compound, space group, observed, functional, atomic volume [Å3/atom]
Pt6TaGeSi, P-6, -, PET-OMAD-S (machine-learned potential), 15
ThGeO₄, #88, ThGeO4 (I41/amd): volume 14.24 Å³/atom (diffraction), PBEsol, 13
rhombohedral Bi₂Se₃, -, volume 28.38 Å³/atom (diffraction), LDA, 27
chalcopyrite CuGaSe₂, #122, "volume 21.76 Å³/atom (293 K, diffraction)", PBEsol, 22
rock-salt CsCl, #225, volume 43.24 Å³/atom (diffraction), PBEsol, 41
ZnSnAsSb, #160, -, PET-OMat-S (machine-learned potential), 29
Zn3CdO4, Pm-3m, -, PBE, 11
Ru₂GeSi, #4, -, PET-OMat-S (machine-learned potential), 14
Li₂CaNb₂O₇, #63, -, MACE-MPA-0+D3(BJ) (machine-learned potential), 12
InAgTe₂, #113, InAgTe2 (I-42d): volume 33.02 Å³/atom (diffraction), PET-OMat-S (machine-learned potential), 30
CoFe, Amm2, CoFe (Pm-3m): volume 11.66 Å³/atom (diffraction), PBE, 11
MgCdO₂, #123, -, PBE+D3, 12
Cs2PdI6, I4/mmm, -, PET-MAD-S 1.6 (machine-learned potential), 42
TiMoTe₄, #31, -, rev-vdW-DF2, 25
CdZn₂SSe₂, #8, -, MACE-MPA-0 (machine-learned potential), 24
TiRuO₄, #65, -, PBEsol, 10
InAlN₂, #156, -, MACE-MPA-0 (machine-learned potential), 13
HfTiSi₄, #12, -, PET-MAD-S 1.6 (machine-learned potential), 15
WTe₂, #31, -, r2SCAN+D3(BJ), 26
PdTa₂N₃Br₃, #8, -, PBE+D3(BJ), 18
CsRbSnCl₆, #216, -, PBE, 33
MgNiCr2O8, C2/m, -, PBEsol, 12
PbSi3Sn4, Cm, -, vdW-DF-C09, 30
MgZnH₄Se₂O₁₀, #2, -, PBE, 11
Mg₃Zn₂O₅, #139, -, PBE, 10
B2 AlCo, -, -, EAM (force field), 13
Pb₄TeSe₃, #221, -, PW91, 31
vacancy-ordered double perovskite Rb₂PdCl₆, -, volume 27.69 Å³/atom (diffraction), PBEsol, 26
In₃Ga₂AlP₆, #6, -, GFN1-xTB (tight binding), 24
Ti₂VMoSi₈, #21, -, PBEsol, 13
Ga₅P₄Sb, #44, -, PBE, 22
Ag₂As₂S₃Te₃, #8, -, LDA, 24